Computed values

According to HSE06@PBE, dolomite-type SrB2SnO6 has a calculated band gap of 5.36 eV.
At the PBE level, RuNiAl2 [P4/mmm] (+3% shear strain between [100] and [001]) shows a density of states within about 0.2 eV of the Fermi level of 0.350 states/eV per atom, a mean Fermi velocity of 5.292 10⁵ m/s, an energy relative to the unstrained cell of 3.787 meV/atom and a shear stress of 3.147 GPa.
According to PBE, a two-dimensional crystal of AlGa5Se6 (-1.5% biaxial strain in its plane) (remark: doubtful) has an ionization energy of 5.84 eV.
According to LDA, Ti3WIrCu5 [Amm2] (at 2 GPa) has a density of states within about 0.2 eV of the Fermi level of 0.665 states/eV per atom.
According to CHGNet 0.3.0+D3(BJ) (machine-learned potential), ScAlN2 [R-3m] (-1% biaxial strain in the (0001) plane) has an energy relative to the unstrained cell of 3.006 meV/atom and a mean in-plane stress, positive in tension of -5.529 GPa.
According to PBE, Pt6Ge2Si [P-62m] (+1% uniaxial strain along [1-100]) has a density of states within about 0.2 eV of the Fermi level of 0.223 states/eV per atom, an energy relative to the unstrained cell of 0.409 meV/atom and a uniaxial stress, positive in tension of 0.835 GPa.
According to PBEsol, Fe2Ru3Ni3 [Pmmm] (-2.4% uniaxial strain along [010]) has a calculated band gap of 0.00 eV.
According to PBE, SnPbSi [Pm] has an energy of formation of 0.26 eV/atom.
According to PBE, Ga4AlAs5 [Cm] (-1% uniaxial strain along [010]) has a mean electron mass of 0.03 m_e.
According to PET-MAD-S 1.6 (machine-learned potential), NaTlGeF6 [F-43m] has a volume of 15.7 Å³/atom.
At the r²SCAN level, barium iron niobate (Ba2FeNbO6) [P4/mmm] (+3.6% uniaxial strain along [001], other dimensions held) (remark: not the ground state) shows a density of states within about 0.2 eV of the Fermi level of 0.164 states/eV per atom, a spin polarisation near the Fermi level of -65.18 %, a largest spin moment on one atom of 3.781 μB, an energy relative to the unstrained cell of 10.03 meV/atom and a uniaxial stress, positive in tension of 6.090 GPa.
At the PET-MAD-S 1.6 (machine-learned potential) level, Ga5Al3N8 [P3m1] (-0.5% uniaxial strain along [1-100]) shows a volume of 11.0 Å³/atom.
At the rev-vdW-DF2 level, Ge2SbScTe5 [P3m1] (+2% uniaxial strain along [1-100]) shows a calculated smallest direct gap of 0.391 eV.
According to PET-OMat-S (machine-learned potential), 4H-silicon carbide (+1% biaxial strain in the (0001) plane) has an energy relative to the unstrained cell of 3.704 meV/atom and a mean in-plane stress, positive in tension of 5.533 GPa.
According to PBE, bcc Fe [Im-3m] has a density of states within about 0.2 eV of the Fermi level of 0.935 states/eV per atom, a mean Fermi velocity of 4.203 10⁵ m/s, a spin polarisation near the Fermi level of 45.27 % and a largest spin moment on one atom of 2.141 μB. When it is measured, the ordered moment is 2.2 μB (bcc, for Fe, 0 K, neutron diffraction).
According to LDA, titanium (Ti) [P6/mmm] has a lattice constant a of 4.451 Å, a lattice constant c of 2.770 Å, a density of 5.016 g/cm³, a mean distance to the nearest neighbour of 2.637 Å, a shortest distance from Ti to its first shell of neighbours of 2.570 Å and a longest distance from Ti to its first shell of neighbours of 2.919 Å. When Ti (P6/mmm) is measured, a = 4.598 Å. When Ti (hcp, P63/mmc) is measured, the density is 4.507 g/cm³ (293 K).